| crystal | space group | case | method | result | experiment |
|---|---|---|---|---|---|
| InGe3N5 | Cc, no. 9 | - | DFT (r2SCAN) | formation energy -0.02 eV per atom | - |
| GeMoSe5 | P1, no. 1 | spin-unpolarized | r2SCAN+rVV10 | calculated least direct gap 1.33 eV | - |
| TiTa2O7 | P-1 | - | r2SCAN+rVV10 | formation energy -3.18 eV per atom | - |
| CrRuP | Pnma, no. 62 | - | DFT (r2SCAN) | gain of a spin spiral over the lowest collinear order 0.0 meV per magnetic atom; share of a twist's cost that competing couplings take away 10 %; angle from collinear of the spiral's nearest spins that turn 0.00 °; twist of the spin spiral 0 ° per nm | - |
| Y2Cu2O5 | P42/m, no. 84 | - | r2SCAN+U | formation energy -2.51 eV per atom | Y2Cu2O5 (Pna21): formation enthalpy -2210 kJ/mol (powder, 298.15 K) |
| MnIr | P4/mmm | - | DFT (PBEsol) | net magnetic moment 0.00 μB per atom | - |
| Mn3AlC | Pm-3m, no. 221 | double counting: fixed, bands: r2scan, kelvin: 600 | r2SCAN+DMFT at 600 K with a fixed double counting, paramagnetic | paramagnet's gap by DMFT 0.0 eV; largest instantaneous local moment along one axis by DMFT 2.48 μB | - |
| HfVPt6 | Fm-3m, no. 225 | - | DFT (r2SCAN) | net magnetic moment 0.21 μB per atom | - |